Computed values

With r²SCAN+rVV10, we obtain for Ca(SCN)Cl (space group Pnma) a calculated least direct gap of 4.04 eV.

With HSE, we obtain for NaSH·H2O (space group Cc) a calculated least direct gap of 4.80 eV.

With HSE, we obtain for PbHgSe2 (space group P3m1) a calculated least direct gap of 1.14 eV.

Calculations on Li2GeO3 (space group Cmc2_1) with HSE yield a calculated least direct gap of 5.78 eV, a density of 3.50 g/cm³ and an energy above competing phases of -37 meV/atom. Experimentally, it has an optical gap of 6.0 eV and a density of 3.53 g/cm³ (294 K).

With HSE, we obtain for Li2MgZnN2 (space group R3m) a calculated least direct gap of 2.68 eV.

Calculations on LiTaSiO5 (space group Cc) with PBE0 yield a calculated least direct gap of 6.31 eV and a density of 5.15 g/cm³.

Calculations on K2Al2As2O7 (space group P-3m1) with HSE yield a calculated least direct gap of 5.72 eV.

With HSE, we obtain for Ca2RuH6 (space group Fm-3m) a calculated least direct gap of 3.91 eV.

With HSE, we obtain for LiCaP (space group P6_3/mmc) a calculated least direct gap of 2.36 eV.

Calculations on PbTeCl4 (space group I4/m) with HSE yield a calculated least direct gap of 2.19 eV.

Calculations on LaGaO3 (space group Imma) with HSE yield a calculated least direct gap of 5.31 eV. In experiments on LaGaO3 (orthorhombic perovskite, Pnma), the band gap is 4.4 eV.

Calculations on BiPoI (space group P-3m1) with HSE yield a calculated least direct gap of 1.00 eV.